ScTa2C3 (space group Immm)
functional: r²SCAN
mass per unit volume: 10.77 g cm⁻³
energy relative to competing phases: -10 meV per atom
cohesive energy (E_coh): 7.96 eV atom⁻¹
DOS at the Fermi level: 0.23 per eV per atom

GaO (space group Pbca)
functional: r2SCAN with independent particles and HSE06's gap, at long wavelengths
static birefringence Δn (IPA): 0.129
static refractive index in the independent-particle approximation: 1.99

LaPdSi3 (1 0 1) surface (space group I4mm)
functional: r²SCAN
γ_surf: 1.2 J/m2

ZnAl2SiN4 (space group Pmn21), temperature: 300, grain: 20
functional: r²SCAN
r2SCAN Boltzmann-transport lattice thermal conductivity κ_l along the best-conducting direction at 300 K: 70.90 W/mK
κ_L (avg., isotopically pure, 300 K, r2SCAN-BTE): 68.07 W/mK
four-phonon scattering rate of heat-carrying phonons normalized to their total rate at 300 K (Boltzmann equation, r2SCAN functional): 2.5 %
Λ_50 at 300 K (phonon BTE, r2SCAN): 572.2 nm
phononic thermal conductivity κ_ph parallel to the crystallographic a axis at 300 K from the BTE at the r2SCAN level: 67.08 W/mK
phonon thermal conductivity along b at 300 K from r²SCAN Boltzmann transport calculations: 59.00 W/mK

HfZr2Pd (space group P4/nmm)
functional: r²SCAN
volume per atom: 21 Å^3/atom

Na7BiMg2HgTeO12 (space group P2)
functional: HSE06
calculated electronic band gap: 2.8 eV

ordered NiIn0.5Ga0.5 (space group P-6m2)
functional: r²SCAN
net magnetic moment μ: 0.0 Bohr magnetons per atom

Nd2CuO4 (space group Cmce)
functional: r2SCAN+U
remark: 4f moments left out
largest atomic magnetic moment: 0.61 μB
saturation magnetization: 0.00 T
energy advantage of parallel spin alignment over the best alternative arrangement: -181 meV per magnetic atom
experiment: Nd2CuO4 (I4/mmm): ordered moment = 1.3 μB (for Nd, roughly, at 0.4 K, by neutron scattering, on a single crystal)